[GGA-PBEsol] SnPdNiAu (P3m1), -3% biaxial strain in the (11-20) plane: ε⊥ (normal to the (11-20) plane) = 4.680 %
[GGA-PBEsol] NaCl-type yttrium monosulphide: mass density = 4.957 g/cm^3, average nearest-neighbor distance = 2.726 Å, lattice parameter along the a axis = 5.452 Å, average of the 6 shortest interatomic distances from the Y site = 2.726 Å; vs lab value: density = 4.92 g/cm³ (cubic), a = 5.466 Å
[GGA-PBE] Al4Ni11Co4Mn (P4/mmm): lattice parameter along the a axis = 3.530 Å, c-axis length = 18.10 Å
[RPBE] Ga2CdSiO6 (P-6m2) (remark: doubtful: it includes the strain energy of another functional's geometry): formation energy per atom = -1.3 eV/atom
[r²SCAN] Ta2NbCN2 (P-6m2): density of states within about 0.2 eV of the Fermi energy = 0.387 states/eV per atom
[GGA-PBEsol] CrLaAsS (P4/nmm): formation energy per atom = -1.0 eV/atom
[HSE] Li4OI2, sheet, +1.5% biaxial strain in its plane: computed minimum direct band gap = 5.588 eV
[PET-MAD-S 1.6 (machine-learned potential)] titanium sesquioxide (R-3m): V/N = 24 Å3/atom; vs lab value: Ti2O3 (R-3c): volume = 10.53 Å³/atom (diffraction)